| formula | space group | theory | volume per atom [Å3/atom] | lab value |
|---|---|---|---|---|
| C14H10CdN2O5 | P2/c, monoclinic | r2SCAN+rVV10 | 9.8 | - |
| Rb2RaTa2O7 | I4/mmm | DFT (r2SCAN) | 15.6 | - |
| boralsilite (Al16Si2B6O37) | - | DFT (r2SCAN) | 10.2 | - |
| KNi2(SeO4)2(OH)·H2O | Cm, monoclinic | r2SCAN+U | 11.2 | - |
| La2YSc | C2/m, monoclinic | DFT (r2SCAN) | 32.3 | - |
| BaPd2P | Cmmm, orthorhombic | DFT (r2SCAN) | 21.3 | - |
| CaMg7Al5 | Imm2, orthorhombic | DFT (r2SCAN) | 20.9 | - |
| Pa2N2S | P-3m1, trigonal | DFT (r2SCAN) | 17.2 | - |
| ZnTiW(PO4)3 | R3c, rhombohedral | r2SCAN+U | 12.5 | - |
| La5Ni2Al3 | Cmcm, orthorhombic | DFT (r2SCAN) | 25.7 | - |
| alpha-HoSF | - | DFT (r2SCAN) | 15.8 | volume 16.11 Å³/atom (diffraction) |
| Cs3MgBr6 | Cmc21 | r2SCAN+rVV10 | 43.6 | - |
| V12Au3Ge | Pmmm, orthorhombic | DFT (r2SCAN) | 14.3 | - |
| Li2SrOs2O7 | I4/mmm, tetragonal | DFT (r2SCAN) | 11.1 | - |
| Tl3InPu2Te6 | C2/m, monoclinic | r2SCAN+rVV10 | 34.6 | - |
| V2Fe21B6 | Fm-3m | DFT (r2SCAN) | 10.4 | - |
| PmMo3(BO3)4 | R32, rhombohedral | r2SCAN+U | 11.2 | - |
| Ag3Se2 | C2/m, monoclinic | DFT (r2SCAN) | 20.4 | - |
| Ti2NbFe5B2 | P4/mbm, tetragonal | DFT (r2SCAN) | 10.9 | - |
| Ca2YMgTe4 | P2/m, monoclinic | r2SCAN+rVV10 | 29.6 | - |
| RaPd(SeO3)2 | C2/c, monoclinic | DFT (r2SCAN) | 18.0 | - |
| Rh4Pt3 | Imm2 | DFT (r2SCAN) | 14.4 | - |
| C14H8Cl4K2O5 | C2/c, monoclinic | r2SCAN+rVV10 | 12.6 | - |
| ScTi5Rh6 | Cmmm, orthorhombic | DFT (r2SCAN) | 15.2 | - |
| FrMnVF6 | Imma, orthorhombic | r2SCAN+U | 16.8 | - |
| C18H15Cl2NO3 | P-1 | r2SCAN+rVV10 | 10.4 | - |
| Nb5Rh4Au | P4/mmm, tetragonal | DFT (r2SCAN) | 16.0 | - |
| CaLaS2 | P4/mmm, tetragonal | DFT (r2SCAN) | 24.5 | - |
| Y4US7 | Cm, monoclinic | DFT (r2SCAN) | 23.3 | - |
| TlHfS2Cl | P21/m, monoclinic | r2SCAN+rVV10 | 25.7 | - |
| CuNi3Pd2Te8 | R3m, rhombohedral | DFT (r2SCAN) | 23.4 | - |
| BiNpPuO2 | Cmcm, orthorhombic | DFT (r2SCAN) | 21.0 | - |